{"formula": "Bi3SBr3", "sg": "P21/m", "xc": "r2SCAN+rVV10", "volume [Å³/atom]": 34}
{"formula": "RbK3BH4", "sg": "P-4m2", "case": "without spin polarization", "xc": "DFT (r2SCAN)", "density [g/cm³]": 1.15, "cohesive energy [eV/atom]": 2.37, "states at Fermi level [per eV per atom]": 0.281}
{"formula": "LaPdPb", "sg": "P-62m", "xc": "DFT (r2SCAN)", "density [g/cm³]": 10.00, "energy above competing phases [meV/atom]": -59, "cohesive energy [eV/atom]": 4.48, "states at Fermi level [per eV per atom]": 0.31}
{"formula": "LuCuO2", "sg": "R-3m", "xc": "r2SCAN+rVV10", "formation energy [eV/atom]": -2.6}
{"formula": "Cd2P3I", "sg": "C2/c", "xc": "hybrid DFT (HSE06)", "calculated band gap [eV]": 1.8, "expt.": "band gap 1.74 eV (powder)"}
{"formula": "NiSi4P3", "sg": "Pmn21", "xc": "DFT (r2SCAN)", "volume [Å³/atom]": 18}
{"formula": "YPt2", "sg": "Cmcm", "xc": "DFT (PBEsol)", "phonon-limited resistivity at 300 K along the best direction [μΩ cm]": 9.28, "ratio of the highest to the lowest resistivity by direction": 1.81, "phonon-limited resistivity at 77 K by Ziman's formula [μΩ cm]": 2.41, "rise of the phonon-limited resistivity with temperature at 300 K [% per K]": 0.35, "Drude lifetime of the electrons at 300 K [fs]": 15.9, "plasma energy in PBEsol [eV]": 5.11}
{"formula": "LuPt2", "sg": "Imma", "xc": "DFT (r2SCAN)", "density [g/cm³]": 16.29, "energy above competing phases [meV/atom]": 164, "cohesive energy [eV/atom]": 6.29, "states at Fermi level [per eV per atom]": 0.47}